First-principles data

Q: What does WC give for Pb2NiWO6 (Fm-3m)?
A: The net spin moment is 0.20 Bohr magnetons per atom.

Task: estimate the DFT (PBEsol) result for indium incorporated on the silicon sublattice (In$_{Si}$) in 3C-carborundum (1 out of 27) (remark: doubtful: the moment doesn't fit the electron count, so bands are partly filled on this k-mesh).
Answer: total spin moment m$_s$ of the cell 0.778 μ_B and largest atomic spin magnetic moment 0.062 μ_B

Task: estimate the SevenNet-l3i5 (machine-learned potential) result for monoclinic Zn$_2$Ge$_2$As$_3$P (C2, #5).
Answer: Hill shear modulus 24.28 GPa, VRH Young's modulus 64.87 GPa, highest phonon frequency at q = 0 for the cell used in the calculation 334.1 cm-1, formation energy referenced to the I-42d phases of ZnGeP$_2$ and ZnGeAs$_2$ -4.178 meV atom⁻¹, Poisson's ratio from the Hill-averaged bulk and shear moduli 0.336 and polycrystalline longitudinal sound velocity 4.497 km/s

Q: What does DFT (PBEsol) give for In substituting for Sn in SnSeO4 (Pnma) (1 in 4)?
A: The total spin moment m$_s$ of the cell is 1 μ_B.

Task: estimate the revPBE result for a (010) slab of monoclinic YSc$_2$AlN$_4$ (Cm, #8) (thickness t = 4.7 Å).
Answer: electron work function 3.07 eV

Q: What does DFT (PBEsol) give for vanadium incorporated on the tantalum sublattice in trigonal ZrTiTaN$_3$ (P3m1, #156) (1 out of 4)?
A: The density of states N(E) averaged over approximately E$_F$ ± 0.4 eV is 0.407 states/eV per atom, the degree of spin polarisation around E$_F$ is 1.49 %, the total spin moment m$_s$ of the cell is 0.395 μ_B and the largest atomic spin magnetic moment is 0.447 μ_B.

Task: estimate the MACE-MPA-0 (machine-learned potential) result for B2 TiRu (Pm-3m).
Answer: volume per atom 14.6 Å^3/atom
As measured, TiRu (Pm-3m) has a volume of 14.47 Å³/atom (diffraction).

Q: What does DFT (PBEsol) give for monoclinic InGaPAs (Cm, #8)?
A: The unit cell dimension a is 13.51 Å, the b-axis length is 4.064 Å, the lattice constant c is 11.55 Å and the cell angle beta (conventional cell) is 115.3 °.

Task: estimate the AM05 result for lead incorporated on the aluminum sublattice (Pb$_{Al}$) in cubic AgCuNiAl (F-43m, #216) (1 out of 8) (remark: doubtful: it includes the strain energy of another functional's geometry).
Answer: ΔE$_{sub}$ 2.09 eV

Q: What does DFT (PBE) give for indium incorporated on the tin sublattice (In$_{Sn}$) in trigonal SnGe$_4$C (P3m1, #156) (1 out of 4)?
A: The density of states N(E) averaged over approximately E$_F$ ± 0.4 eV is 0.181 states/eV per atom.

Task: estimate the DFT (PBE) result for a (11-20) slab of rhombohedral CdCuSe$_2$ (R3m, #160) (thickness t = 6.0 Å) (remark: doubtful: it includes the strain energy of another functional's geometry).
Answer: specific surface energy 0.31 J/m^2

Task: estimate the DFT-LDA result for a 2D slab of GeC (germanium carbide).
Answer: E$_{vac}$ − E$_{CBM}$ 2.65 eV